Simulation summary

compound & symmetry & system & observed & functional & remark & result \\
\hline
hcp Ni (0001) & - & 16.3 Å film & - & WC & - & electronic DOS in a window of about ±0.2 eV centered on the Fermi energy 2.074 states/eV per atom; spin polarization ratio near the Fermi energy -83.05 %; max. atomic spin moment m$_s$ 0.711 μB \\
TiSiGe (110) & F222, no. 22 & 4.3 Å film & - & vdW-DF-cx & - & electronic DOS in a window of about ±0.2 eV centered on the Fermi energy 0.492 states/eV per atom \\
PdTe$_2$ (001) & Pa-3, no. 205 & 16.9 Å film & - & PBE & doubtful: the k-mesh, or the interpolation on it, may be too coarse & work function Φ 4.67 eV \\
HfO2 & P42/nmc & (100) surface, 3.6 Å film & - & HSE06@PBE & - & ionisation energy 7.30 eV \\
ordered W$_{0.5}$Mo$_{0.5}$S$_2$ & - & neutral sulfur-site vacancy (next to 2 Mo and 1 W) in a sheet, 36-atom cell & - & r2SCAN & - & ionisation energy 5.90 eV \\
Ca3NSb & Pm-3m & - & - & PBE & - & compression modulus 58 GPa \\
Mo2S3Se & Cm & - & Mo2S3Se (alloy, P63/mmc): optical gap = 1.79 eV (1 layer, photoluminescence) & HSE06@PBE & - & calculated band gap 1.19 eV \\
FeRu & C2/m, no. 12 & - & - & PBEsol & - & electronic DOS in a window of about ±0.4 eV centered on the Fermi energy 1.132 states/eV per atom; intraband plasma frequency ω$_p$ (isotropic average) 7.113 eV; directionally averaged resistivity–mean free path product 4.726 10⁻¹⁶ Ω m² \\